First-principles data

Ti2P4Te (space group P-6m2)
functional: PBE
ΔH<sub>f</sub>: 0.02 eV/atom

AuGaS<sub>2</sub> (space group R-3m)
functional: PET-OMat-S (machine-learned potential)
atomic volume: 21.0 Å³/atom

vacancy-ordered double perovskite Cs<sub>2</sub>GeCl<sub>6</sub>, lattice fixed to that of Cs<sub>2</sub>SnCl<sub>6</sub>
functional: PBE
calculated energy band gap: 2.26 eV

MnFePdNi (space group P3m1)
functional: MACE-MPA-0 (machine-learned potential)
remark: without LO-TO splitting
highest phonon wavenumber at q = 0 (without LO–TO splitting): 243 cm-1

MgLaNi<sub>2</sub>S<sub>6</sub> (space group Fm-3m)
functional: r2SCAN
atomic volume: 18.3 Å³/atom

WMoS<sub>2</sub>Te<sub>2</sub> (space group P-6m2), uniaxial strain ∥ [0001]: +1%, transverse dimensions constant
functional: LDA
energy difference ΔE with respect to the unstrained lattice: 0.262 meV/atom
uniaxial stress σ (positive in tension): 0.517 GPa

Zr<sub>3</sub>Si<sub>3</sub>N<sub>8</sub> (space group P-6), lattice fixed to that of Ti<sub>3</sub>Si<sub>3</sub>N<sub>8</sub>
functional: vdW-DF-cx
calculated energy band gap: 1.36 eV

CuI (space group P4/nmm), -2% uniaxial strain along [110]
functional: PBE+D3(BJ)
atomic volume: 25.5 Å³/atom
measured: unstrained CuI (F-43m): volume = 27.74 Å³/atom (diffraction)

ZrV<sub>2</sub>SSe<sub>5</sub> (space group P3m1), under biaxial strain of -2.4% in the (0001) plane
functional: PBE+D3(BJ)
atomic volume: 19.6 Å³/atom

CoAlCu<sub>2</sub> (space group P4mm), lattice fixed to that of CoNiCu<sub>2</sub>
functional: PBEsol
calculated energy band gap: 0.00 eV

TaNb<sub>2</sub>CN<sub>2</sub> (space group Immm)
functional: PBE
DOS within ~0.2 eV of E<sub>F</sub>: 0.424 states/eV per atom

Cd2SeTe (space group R3m)
functional: B3PW91
calculated direct gap E<sub>g</sub>,dir: 1.117 eV